Calculated properties

formula, symmetry, theory, remark, result, expt.
fcc rhodium monohydride, -, PBE, -, maximum on-site magnetic moment 0.37 Bohr magnetons; magnetization 0.31 T; magnitude of the spin polarisation of the Fermi-level density of states 9 %; energy gain of the FM state over the most stable alternative spin configuration 4 meV per magnetic atom, -
manganese tantalum sulfide Mn4TaS8, C2/m, r2SCAN, the magnetic order is undecided, maximum on-site magnetic moment 4.33 Bohr magnetons; magnetization 0.05 T; magnitude of the spin polarisation of the Fermi-level density of states 46 %; energy gain of the FM state over the most stable alternative spin configuration -22 meV per magnetic atom, -
CrGe2O6, Amm2, r2SCAN+U, the magnetic order is undecided, maximum on-site magnetic moment 1.83 Bohr magnetons; energy gain of the FM state over the most stable alternative spin configuration 0.0 meV per magnetic atom, -
manganese rhodium carbide MnRh3C, Pm-3m, r2SCAN, -, maximum on-site magnetic moment 4.35 Bohr magnetons; magnetization 1.00 T; magnitude of the spin polarisation of the Fermi-level density of states 0.0 %; energy gain of the FM state over the most stable alternative spin configuration 45.6 meV per magnetic atom, -
orthorhombic MnCoSi, Pnma, r2SCAN, -, maximum on-site magnetic moment 3.36 Bohr magnetons; magnetization 1.28 T; magnitude of the spin polarisation of the Fermi-level density of states 1 %; energy gain of the FM state over the most stable alternative spin configuration 77 meV per magnetic atom, "ordered moment = 2.2 μB (for Mn, roughly, in the non-collinear state)"
Lu-Hf-Tl compound Lu4HfTl3, I4/mcm, r2SCAN, -, maximum on-site magnetic moment 0.35 Bohr magnetons; magnetization 0.04 T; magnitude of the spin polarisation of the Fermi-level density of states 7 %; energy gain of the FM state over the most stable alternative spin configuration 2 meV per magnetic atom, -
Sc-Co-Pd compound ScCo4Pd, P6_3mc, r2SCAN, -, maximum on-site magnetic moment 1.97 Bohr magnetons; magnetization 1.02 T; magnitude of the spin polarisation of the Fermi-level density of states 54 %; energy gain of the FM state over the most stable alternative spin configuration 109 meV per magnetic atom, -
lithium iron sulfide, C2/m, r2SCAN, -, maximum on-site magnetic moment 3.46 Bohr magnetons; magnetization 0.00 T, -
cesium molybdenum fluoride Cs3Mo2F9, P6_3/mmc, r2SCAN+U, -, maximum on-site magnetic moment 1.59 Bohr magnetons; magnetization 0.00 T; energy gain of the FM state over the most stable alternative spin configuration -73 meV per magnetic atom, -
cobalt gallium germanide Co9Ga8Ge2, R-3m, r2SCAN, -, maximum on-site magnetic moment 0.89 Bohr magnetons; magnetization 0.11 T; magnitude of the spin polarisation of the Fermi-level density of states 24 %; energy gain of the FM state over the most stable alternative spin configuration 0.0 meV per magnetic atom, -
praseodymium iron oxide PrFeO3, Pnma, HSE06, 4f moments left out, maximum on-site magnetic moment 3.98 Bohr magnetons; magnetization 0.00 T; energy gain of the FM state over the most stable alternative spin configuration -210 meV per magnetic atom, saturation magnetisation = 0.0071 T (orthorhombically distorted perovskite)
Fe4CoNi2Ir, P4/mmm, r2SCAN, -, maximum on-site magnetic moment 3.14 Bohr magnetons; magnetization 1.97 T; magnitude of the spin polarisation of the Fermi-level density of states 62 %; energy gain of the FM state over the most stable alternative spin configuration 13 meV per magnetic atom, -
Ta7V2O9, C2, PBE, -, maximum on-site magnetic moment 0.87 Bohr magnetons; magnetization 0.00 T; magnitude of the spin polarisation of the Fermi-level density of states 0.0 %; energy gain of the FM state over the most stable alternative spin configuration -10 meV per magnetic atom, -
lithium nickel platinum oxide LiNiPt2O6, C2/m, r2SCAN+U, the magnetic order is undecided, maximum on-site magnetic moment 1.14 Bohr magnetons; magnetization 0.00 T; energy gain of the FM state over the most stable alternative spin configuration 0.0 meV per magnetic atom, -
Eu2SnSb2H2, P-4m2, PBE, -, maximum on-site magnetic moment 6.50 Bohr magnetons; magnetization 0.95 T; magnitude of the spin polarisation of the Fermi-level density of states 78 %; energy gain of the FM state over the most stable alternative spin configuration 7 meV per magnetic atom, -
nickel cobalt oxide NiCoO2, R-3m, HSE06, -, maximum on-site magnetic moment 2.60 Bohr magnetons; magnetization 0.31 T; energy gain of the FM state over the most stable alternative spin configuration -83 meV per magnetic atom, -
MnB2O4, I-4, r2SCAN+U, -, maximum on-site magnetic moment 4.18 Bohr magnetons; magnetization 0.00 T; energy gain of the FM state over the most stable alternative spin configuration -14.2 meV per magnetic atom, -
barium iron titanium oxide Ba3Fe2TiO9, P6_3mc, r2SCAN, -, maximum on-site magnetic moment 3.81 Bohr magnetons; magnetization 0.00 T; energy gain of the FM state over the most stable alternative spin configuration -2 meV per magnetic atom, -
lithium scandium cobalt silicide LiSc2CoSi2, P-62m, r2SCAN, the magnetic order is undecided, maximum on-site magnetic moment 1.11 Bohr magnetons; magnetization 0.00 T; magnitude of the spin polarisation of the Fermi-level density of states 0.0 %; energy gain of the FM state over the most stable alternative spin configuration -5 meV per magnetic atom, -
CrGeTe3, R-3, PBE, -, maximum on-site magnetic moment 3.02 Bohr magnetons; magnetization 0.22 T; energy gain of the FM state over the most stable alternative spin configuration 1 meV per magnetic atom, "ordered moment = 3 μB (layered van der Waals crystal, ferromagnetic, single crystal, for Cr, 10 K, magnetization), saturation moment per atom = 0.6 μB (layered van der Waals honeycomb, single crystal, 2 K, isothermal magnetization)"
Mn-Pd-Bi compound MnPd2Bi, Fm-3m, r2SCAN+rVV10, -, maximum on-site magnetic moment 4.31 Bohr magnetons; magnetization 0.75 T; magnitude of the spin polarisation of the Fermi-level density of states 9 %; energy gain of the FM state over the most stable alternative spin configuration 34 meV per magnetic atom, -
Li-Co-Pd-Cu compound LiCo2Pd4Cu, R-3m, r2SCAN, -, maximum on-site magnetic moment 2.25 Bohr magnetons; magnetization 0.55 T; magnitude of the spin polarisation of the Fermi-level density of states 73 %; energy gain of the FM state over the most stable alternative spin configuration 18 meV per magnetic atom, -
FeVO(PO4), C2/c, r2SCAN+U, -, maximum on-site magnetic moment 3.50 Bohr magnetons, -
rubidium nickel palladium fluoride Rb3NiPd2F9, P-3m1, r2SCAN+U, -, maximum on-site magnetic moment 1.70 Bohr magnetons; magnetization 0.00 T, -
Mg2FeO3, C2/m, r2SCAN+U, the magnetic order is undecided, maximum on-site magnetic moment 3.49 Bohr magnetons; magnetization 0.81 T; energy gain of the FM state over the most stable alternative spin configuration 0.0 meV per magnetic atom, -
rhenium manganese germanide ReMn6Ge, Fm-3m, r2SCAN, -, maximum on-site magnetic moment 3.48 Bohr magnetons; magnetization 0.00 T; magnitude of the spin polarisation of the Fermi-level density of states 0.0 %, -
Rb2Co3O2(SO4)2, C2/m, r2SCAN, -, maximum on-site magnetic moment 2.40 Bohr magnetons; magnetization 0.10 T; energy gain of the FM state over the most stable alternative spin configuration -75.6 meV per magnetic atom, -
calcium titanium vanadium oxide Ca2TiVO6, P2_1/c, r2SCAN+U, the magnetic order is undecided, maximum on-site magnetic moment 0.79 Bohr magnetons; magnetization 0.00 T; energy gain of the FM state over the most stable alternative spin configuration -1 meV per magnetic atom, -
Tm-Mg-Tl compound TmMg5Tl3, I4mm, r2SCAN, 4f moments left out, maximum on-site magnetic moment 0.16 Bohr magnetons; magnetization 0.02 T; magnitude of the spin polarisation of the Fermi-level density of states 2 %; energy gain of the FM state over the most stable alternative spin configuration 11 meV per magnetic atom, -
yttrium molybdenum oxide Y2Mo2O7, I4_1/a, r2SCAN+U, -, maximum on-site magnetic moment 1.15 Bohr magnetons, -
rubidium silver cobalt chloride Rb2AgCoCl6, C2/m, r2SCAN+U+rVV10, the magnetic order is undecided, maximum on-site magnetic moment 2.66 Bohr magnetons; magnetization 0.00 T, -
cesium copper fluoride Cs3CuF5, P4/mbm, r2SCAN, the magnetic order is undecided, maximum on-site magnetic moment 0.75 Bohr magnetons; magnetization 0.06 T; energy gain of the FM state over the most stable alternative spin configuration 0.0 meV per magnetic atom, -